{"compound": "NbHgO3", "space_group": "R-3", "method": "r2SCAN+U", "volume [Å³/atom]": 21.3}
{"compound": "Rh5TiMg2B2", "space_group": "P4/mbm", "method": "DFT (r2SCAN)", "volume [Å³/atom]": 12.9}
{"compound": "HfCdTeO6", "space_group": "P-31c", "method": "r2SCANh", "volume [Å³/atom]": 12.1}
{"compound": "tetragonal Ruddlesden-Popper Sr3Hf2O7", "space_group": "I4/mmm", "method": "HSE06+D3", "volume [Å³/atom]": 14.3}
{"compound": "PtCuLaSrO6", "space_group": "R3", "method": "DFT (r2SCAN)", "volume [Å³/atom]": 12.2}
{"compound": "Cu2SrGe2", "space_group": "I4/mmm", "method": "DFT (r2SCAN)", "volume [Å³/atom]": 18.4}
{"compound": "tantalum dioxyfluoride", "space_group": "P4/mmm", "method": "r2SCAN+rVV10", "volume [Å³/atom]": 15.0}
{"compound": "LiGeTaO5", "space_group": "Cc", "observed": "LiGeTaO5 (C2/c): volume 12.59 Å³/atom (diffraction)", "method": "DFT (r2SCAN)", "volume [Å³/atom]": 10.3}
{"compound": "BiMnO4B", "space_group": "Pnma", "method": "r2SCAN+U", "volume [Å³/atom]": 13.3}
{"compound": "SnMnF6", "space_group": "R-3", "observed": "volume 14.93 Å³/atom (diffraction)", "method": "r2SCAN+U", "volume [Å³/atom]": 14.5}
{"compound": "Ca3AsHCl2", "space_group": "P4/mmm", "method": "r2SCAN+rVV10", "volume [Å³/atom]": 25.7}
{"compound": "Al8Mn3O18", "space_group": "R-3", "method": "r2SCAN+U", "volume [Å³/atom]": 8.7}
{"compound": "TaIr3", "space_group": "P63/mmc", "observed": "TaIr3 (Pm-3m): volume 14.67 Å³/atom (diffraction)", "method": "DFT-PBE", "volume [Å³/atom]": 15.1}
{"compound": "GeSb3AsTe4", "space_group": "P3m1", "method": "r2SCAN+D4", "volume [Å³/atom]": 29.5}
{"compound": "ZnRuFeSi", "space_group": "I-4m2", "method": "DFT (r2SCAN)", "volume [Å³/atom]": 12.4}
{"compound": "FeCo2Be", "space_group": "P4/mmm", "method": "DFT (r2SCAN)", "volume [Å³/atom]": 10.2}
{"compound": "HgNa2F6", "space_group": "P-31m", "method": "DFT (r2SCAN)", "volume [Å³/atom]": 14.1}
{"compound": "zinc selenide", "space_group": "Fm-3m", "observed": "ZnSe (F-43m): volume 22.76 Å³/atom (diffraction)", "method": "DFT (r2SCAN)", "volume [Å³/atom]": 18.8}
{"compound": "PdC2N2", "space_group": "Fdd2", "method": "r2SCAN+rVV10", "volume [Å³/atom]": 17.0}
{"compound": "Ba3H3O", "space_group": "P-31m", "method": "r2SCAN+rVV10", "volume [Å³/atom]": 22.3}
{"compound": "EuIF", "space_group": "P4/nmm", "method": "DFT (r2SCAN)", "volume [Å³/atom]": 27.2}
{"compound": "cubic CsSnCl3", "space_group": "Pm-3m", "observed": "volume 33.35 Å³/atom (diffraction)", "method": "DFT (r2SCAN)", "volume [Å³/atom]": 34.5}
{"compound": "Mg2ScOsO6", "space_group": "R3", "method": "DFT (r2SCAN)", "volume [Å³/atom]": 10.8}
{"compound": "SrCdBiSb", "space_group": "Pnma", "method": "DFT (r2SCAN)", "volume [Å³/atom]": 31.2}
{"compound": "Co2LaBaO5", "space_group": "P4/mmm", "method": "DFT (r2SCAN)", "volume [Å³/atom]": 13.3}
{"compound": "Ga12PtRh4", "space_group": "Amm2", "method": "DFT (r2SCAN)", "volume [Å³/atom]": 16.8}
{"compound": "CoRb2O3", "space_group": "Cmcm", "method": "DFT (r2SCAN)", "volume [Å³/atom]": 19.8}
{"compound": "RbAu", "space_group": "Fm-3m", "observed": "RbAu (Pm-3m): volume 34.64 Å³/atom (diffraction)", "method": "DFT-PBE", "volume [Å³/atom]": 45.3}
{"compound": "Th2Co2AlC", "space_group": "Immm", "method": "DFT (r2SCAN)", "volume [Å³/atom]": 18.3}
{"compound": "KCu3O2", "space_group": "P-3m1", "method": "hybrid DFT (HSE06)", "volume [Å³/atom]": 19.8}
{"compound": "lithium iron nitride", "space_group": "Ibam", "method": "r2SCAN+rVV10", "volume [Å³/atom]": 9.1}
{"compound": "Ga2Co2Se2S3", "space_group": "C2", "method": "DFT (r2SCAN)", "volume [Å³/atom]": 21.3}